DFT results

With r²SCAN, we obtain for K2TeBrF6 [Fm-3m] (P = 1 GPa) a mean atomic volume of 22.4 Å3/atom.
Calculations on ordered Ge1.5Sn1.5N4 [R-3m] with PBEsol yield a mean atomic volume of 11.6 Å3/atom.
With LDA, we obtain for ordered In0.25Ga0.75Se0.25S0.75 [P3m1] (biaxial ε∥ = -0.8%, (0001) plane) a mean atomic volume of 22.3 Å3/atom.
Calculations on Ag2Pb [Fm-3m] with PET-MAD-S 1.6 (machine-learned potential) yield a mean atomic volume of 24.9 Å3/atom.
With PET-MAD-S 1.6 (machine-learned potential), we obtain for Cd3SbAs [Cmme] a mean atomic volume of 27.9 Å3/atom.
Calculations on Y3Sc2AlN6 [P3m1] (-2.4% uniaxial strain parallel to [11-20]) with PET-OMat-S (machine-learned potential) yield a mean atomic volume of 12.5 Å3/atom.
Calculations on PtNiGeSi [Pmn2_1] with PET-OMat-S (machine-learned potential) yield a mean atomic volume of 14.6 Å3/atom.
In the lab, CuS (P63/mmc) shows a volume of 16.96 Å³/atom (295 K, diffraction). Calculations on copper(II) sulfide [Cccm] with PET-OMat-S (machine-learned potential) yield a mean atomic volume of 18.1 Å3/atom.
With LDA, we obtain for SnSi3 [P-4m2] (+3% biaxial strain in the (001) plane) a mean atomic volume of 23.5 Å3/atom.
Calculations on niobium phosphide [I4_1md] (biaxial ε∥ = +1.6%, (001) plane) with r²SCAN yield a mean atomic volume of 16.4 Å3/atom.
With r2SCAN+rVV10, we obtain for CdHgS2 [R3m] a mean atomic volume of 23.6 Å3/atom.
With PET-OMat-S (machine-learned potential), we obtain for CrNbS4 [Cmmm] (+1% uniaxial strain along [001]) a mean atomic volume of 19.4 Å3/atom.